Calculated properties

C6H15Cl3CuN2O (space group Pna21), at 1.5 GPa by optB88-vdW+U => largest spin moment on one atom 0.599 μB
Cr1 Fe1 O6 Sr4 (space group C2/m), +1.6% axial strain in the [001] direction by r²SCAN => largest spin moment on one atom 3.505 μB, energy relative to the unstrained cell 1.173 meV/atom, uniaxial stress, positive in tension 1.865 GPa
C₁₀H₂₄Cu₂N₄O₈ (space group P1̄), pressure: 8 GPa by LDA+U (remark: not the ground state) => largest spin moment on one atom 0.610 μB
MnF₂ (manganese(II) fluoride) (space group I4/mmm) by r²SCAN => largest spin moment on one atom 4.389 μB; vs lab value: MnF2 (rutile, P42/mnm): ordered moment = 5 μB (for Mn)
Cs₂MnBr₄ (cesium tetrabromomanganate(II)) (space group I4/mmm) by DD-RSH-CAM (remark: not the ground state) => largest spin moment on one atom 4.698 μB
Ba2 Cr1 O6 U1 (space group P4/mmm), P4/mmm ordering, 67% unlike pairs by M06-SX => largest spin moment on one atom 2.925 μB
NiSeO₄ (nickel selenate) (space group Cmcm) by HSE06 (remark: not the ground state) => largest spin moment on one atom 1.774 μB
Mg2VO3 (space group Immm), +2% uniaxial strain along [010] by N12-SX => largest spin moment on one atom 2.528 μB
Al1 Cr1 F6 (space group P4/mmm), ++− spin pattern by DD-RSH-CAM => largest spin moment on one atom 2.610 μB
Cl6 K1 Na1 Pu1 (space group Cm) by PBEsol+SOC => largest spin moment on one atom 3.837 μB, largest orbital moment on one atom, in size 2.925 μB
spinel nickel germanate, +3% axial strain in the [110] direction by LDA+U => largest spin moment on one atom 1.763 μB; vs lab value: unstrained Ni2GeO4 (cubic, Fd-3m): ordered moment = 2.2 μB (for Ni, 4.2 K)
Fe1 Lu3 O6 (space group Cmc2₁) by LAK => largest spin moment on one atom 3.974 μB
Hf1 Pt1 S6 V1 (space group P312), in the unit cell of HfZrVS₆ by sX-LDA => largest spin moment on one atom 1.981 μB
double perovskite Ba₂MoNiO₆ by HSE06 (remark: not the ground state) => largest spin moment on one atom 1.744 μB; vs lab value: ordered moment = 2.04 μB (for Ni, neutron powder diffraction)
natrochalcite-type RbH₃Cu₂S₂O₁₀ by HSE06 (remark: not the ground state) => largest spin moment on one atom 0.780 μB
As1 B1 Mn1 O1 (space group Pmc2₁) by r²SCAN => largest spin moment on one atom 3.820 μB
Ag1 Cu2 F8 Sc1 (space group I4̄) by r²SCAN+D3(BJ)-ATM => largest spin moment on one atom 0.765 μB
Sr₂FeNbO₆ (strontium iron niobate) (space group C2/m), +1.2% axial strain in the [010] direction by r²SCAN (remark: not the ground state) => largest spin moment on one atom 4.063 μB, energy relative to the unstrained cell 1.330 meV/atom, uniaxial stress, positive in tension 2.825 GPa
As1 Mn1 Na1 O4 (space group I4̄), spiral order, spins rotating in 120° steps by HSE06 => largest spin moment on one atom 4.502 μB, energy relative to the parallel start -2.240 meV per Mn atom
Cd1 Mn1 Se2 (space group Cm), (001) in-plane biaxial strain of -0.8% by PBEsol => largest spin moment on one atom 4.128 μB, energy relative to the unstrained cell 0.834 meV/atom, mean in-plane stress, positive in tension -0.623 GPa
trirutile copper(II) tantalate, -4.5% axial strain in the [110] direction by PBEsol (remark: doubtful: the cell isn't fully relaxed) => largest spin moment on one atom 0.689 μB, energy relative to the unstrained cell 19.10 meV/atom, uniaxial stress, positive in tension -12.32 GPa
Al1 In2 O6 V1 (space group R3) by LAK => largest spin moment on one atom 1.851 μB
Zr3VTa6Si8 (space group P1) by HSE06 (remark: doubtful) => largest spin moment on one atom 2.075 μB
Co1 Ti1 (space group Pm3̄m), -3.6% axial strain in the [111] direction by r²SCAN (remark: doubtful) => largest spin moment on one atom 1.364 μB